Computed values

Compound	Symmetry	System	lab value	Method	Remark	Result
ZnCd$_6$MgS$_8$	P$\bar{4}$2m	P = 2 GPa	-	evGW0@r2SCAN	-	theoretical smallest direct gap 2.755 eV
InCdCsP$_2$	C2/m	-	-	HSE06 hybrid DFT	-	theoretical smallest direct gap 1.278 eV
ZrHf$_3$S$_5$Te$_3$	P3m1	biaxially strained by +2.4% in the (0001) plane, cell otherwise fixed	-	HSE06+D3(BJ)	-	theoretical smallest direct gap 0.796 eV
C$_4$H$_6$N$_2$S$_4$	P$\bar{1}$	P = 1 GPa	-	TM	-	theoretical smallest direct gap 1.154 eV
monoclinic As$_2$Te$_3$	-	strained +4.5% in shear between [001] and [010]	unstrained As2Te3 (C2/m): band gap 1.0 eV (298 K)	HSE06+D3(BJ)	-	theoretical smallest direct gap 0.766 eV
Ag4C4N4Te3S	Pm	+3% biaxial strain in the (001) plane	-	DFT-LDA	-	theoretical smallest direct gap 1.634 eV
Cu$_3$CoC$_6$N$_6$	P$\bar{3}$1m	-	-	HSE06 hybrid DFT	-	theoretical smallest direct gap 4.313 eV
CaAuO2	Cmmm	on the lattice of SrAuO2	-	HSE06 hybrid DFT	doubtful	theoretical smallest direct gap 0.538 eV
ilmenite-type ZnSnO3	R-3	+1% uniaxial strain along [0001], other dimensions held	unstrained ZnSnO3 (R-3): band gap 3.7 eV (powder, optical absorption)	GLLB-SC	-	theoretical smallest direct gap 3.443 eV
Mg$_4$Ge$_3$Se$_5$Te$_2$	R3m	-2% (0001) biaxial strain	-	HSE06 hybrid DFT	-	theoretical smallest direct gap 1.500 eV; energy relative to the unstrained cell 7.071 meV/atom; mean in-plane stress, positive in tension -2.530 GPa
Ge2Si7C	Imm2	+4.5% shear strain between [010] and [100]	-	GFN1-xTB (tight binding)	doubtful: the gap is so narrow that the bands may be crossed or inverted	theoretical smallest direct gap 0.109 eV
HgCN2	P21/c	at 8 GPa	-	r2SCAN+rVV10	-	theoretical smallest direct gap 2.098 eV
C2F4	P21/c	at 2 GPa	-	evGW0@r2SCAN	-	theoretical smallest direct gap 9.324 eV
h-BN	-	-	BN (hexagonal (h-BN), P63/mmc): smallest direct gap 6.45 eV (film, doped, 300 K, photocurrent excitation spectroscopy)	HSE06@PBE	-	theoretical smallest direct gap 4.854 eV
Ag4Zn2TiGeSe8	C2	-	-	r2SCAN meta-GGA	-	theoretical smallest direct gap 1.210 eV
C$_{22}$H$_{32}$Se$_4$	P$\bar{1}$	using the C$_{22}$H$_{32}$S$_4$ cell parameters	-	PBEsol+D3	-	theoretical smallest direct gap 1.485 eV
Ruddlesden-Popper Ti$_2$Ca$_3$O$_7$	-	P = 5 GPa	Ti2Ca3O7 (Cmc21) at ambient pressure: band gap 3.94 eV (single crystal, 300 K, optical absorption)	HSE06 hybrid DFT	-	theoretical smallest direct gap 4.106 eV
C$_3$H$_6$Cl$_6$Si$_3$	P$\bar{1}$	P = 2 GPa	-	rVV10	-	theoretical smallest direct gap 5.061 eV
SnCaSr$_4$S$_6$	C2/m	-	-	HSE06 hybrid DFT	-	theoretical smallest direct gap 3.151 eV; median energy of the optical transitions 6.163 eV
HgF	I4/mmm	P = 1.5 GPa	-	RS-DDH	-	theoretical smallest direct gap 3.939 eV
ZnCu$_2$Ca$_2$O$_2$S$_2$	I4/mmm	-	-	HSE06 hybrid DFT	-	theoretical smallest direct gap 2.476 eV
K$_2$Se$_5$	C2/m	-	-	PBE0	-	theoretical smallest direct gap 2.523 eV
Mg2BeCd3Te6	P3m1	-1% biaxial strain in the (0001) plane	-	r2SCAN meta-GGA	-	theoretical smallest direct gap 1.610 eV
SnGa$_4$Sb$_2$Te	Fmm2	+1.6% (001) biaxial strain	-	HSE06 hybrid DFT	-	theoretical smallest direct gap 0.170 eV; energy relative to the unstrained cell 4.840 meV/atom; mean in-plane stress, positive in tension 1.509 GPa
Y2SeO6	I-42m	-	-	DFT (PBEsol)	-	theoretical smallest direct gap 3.853 eV
AlB$_3$N$_4$	Cm	-	-	r2SCAN+rVV10	-	theoretical smallest direct gap 3.626 eV
Cl	C2/m	-	-	QSGW	-	theoretical smallest direct gap 6.215 eV
3R-MoS2	R3m	-	-	LDA (VWN)	-	theoretical smallest direct gap 1.797 eV
C$_8$H$_8$O$_2$S$_2$	P$\bar{1}$	-	-	r2SCANh	-	theoretical smallest direct gap 2.057 eV
C5FeSe5	C2/c	-	-	rVV10	-	theoretical smallest direct gap 1.544 eV
Zn$_3$Mg$_3$S$_2$Se$_4$	P3m1	-	-	RS-DDH	-	theoretical smallest direct gap 3.049 eV
BaRuO3	P21/m	-	-	HSE06 hybrid DFT	-	theoretical smallest direct gap 1.454 eV; shear modulus (Hill average) 61.69 GPa; Young's modulus (Hill average) 160.0 GPa; Poisson's ratio (Hill average) 0.297; longitudinal speed of sound in a polycrystal 5.555 km/s; transverse speed of sound in a polycrystal 2.985 km/s